Simulation summary

According to r2SCAN+U, MoI2Cl [Cmcm] has a net moment of 0.0 μB per atom.
At the r2SCAN+U level, cubic F3 Mn1 [Pm-3m] shows a net moment of 1.0 μB per atom.
According to HSE06, Ho2SiO5 [P21/c] (remark: 4f moments left out) has a net moment of 0.0 μB per atom.
At the r2SCAN level, tetragonal Nb1 O6 Sc1 Sr2 [I4/m] shows a net moment of 0.0 μB per atom.
At the r2SCAN level, orthorhombic Ba2 Co4 La2 O11 [Cmmm] shows a net moment of 0.0 μB per atom.
According to r2SCAN, monoclinic Al2 Er3 Ni2 Si2 [Pm] (remark: 4f moments left out) has a net moment of 0.0 μB per atom.
At the PBE level, orthorhombic Cs1 Te6 U2 [Immm] shows a net moment of 0.5 μB per atom.
At the r2SCAN+rVV10 level, Hf9Os7Hg2Bi2 [P4mm] shows a net moment of 0.0 μB per atom.
At the r2SCAN level, orthorhombic Be2 Mg1 O3 [Pbcn] shows a net moment of 0.0 μB per atom.
At the r2SCAN level, cubic C1 Hf6 Zr2 [Fm-3m] shows a net moment of 0.0 μB per atom.
According to r2SCAN, monoclinic Mo1 O7 P2 [C2] has a net moment of 0.0 μB per atom.
At the r2SCAN level, rhombohedral B2 O6 Ti1 Zn1 [R-3] shows a net moment of 0.0 μB per atom.
At the r2SCAN level, rhombohedral Cd1 F3 Li1 [R3c] shows a net moment of 0.0 μB per atom.
According to r2SCAN+rVV10, CsPbBrCl2 perovskite [P4/mmm] has a net moment of 0.0 μB per atom.
According to PBE, B3O4Cl [Fdd2] has a net moment of 0.0 μB per atom.
According to r2SCAN, tetragonal B1 Br1 F4 Mg1 [P42/mmc] has a net moment of 0.0 μB per atom.
According to r2SCAN, tetragonal Ni4 Sb4 Th3 [I-42m] has a net moment of 0.0 μB per atom.
According to r2SCAN, cubic double perovskite Sr2CoFeO6 has a net moment of 0.7 μB per atom. As measured, SrFe0.5Co0.5O3 (alloy, Pm-3m) has a saturation moment per atom of 0.604 μB.
According to r2SCAN+rVV10, tetragonal Ag2 Ba1 Na1 Te4 [P4mm] has a net moment of 0.0 μB per atom.
According to r2SCAN, wurtz-kesterite Li2ZnSnS4 has a net moment of 0.0 μB per atom.
At the r2SCAN level, K2AlH5 [P4/mmm] shows a net moment of 0.0 μB per atom.
At the r2SCAN level, NbRh3B [Pm-3m] shows a net moment of 0.2 μB per atom.
According to r2SCAN, hexagonal Eu2 H6 Os1 [P63mc] has a net moment of 1.6 μB per atom.
According to r2SCAN, orthorhombic Cl1 O1 V1 [Pmmn] has a net moment of 0.0 μB per atom.
According to r2SCAN, MnBe5 [P-3m1] has a net moment of 0.0 μB per atom.
According to r2SCAN, tetragonal Lu3 N4 U1 [I4/mmm] has a net moment of 0.0 μB per atom.
According to r2SCAN, K2LiLuSb2 [P-4m2] has a net moment of 0.0 μB per atom.
At the r2SCAN+U level, MoO3 [Pm-3m] shows a net moment of 0.0 μB per atom.
At the PBE level, Ca2MgGe2 [P4/mbm] shows a net moment of 0.0 μB per atom.
According to r2SCAN+rVV10, cubic Br6 Ta1 Tl1 [F-43m] has a net moment of 0.0 μB per atom.
At the r2SCAN level, tetragonal C2 Ni1 Zr1 [P4/nmm] shows a net moment of 0.0 μB per atom.
At the r2SCAN level, ScVNi2H6 [Amm2] shows a net moment of 0.0 μB per atom.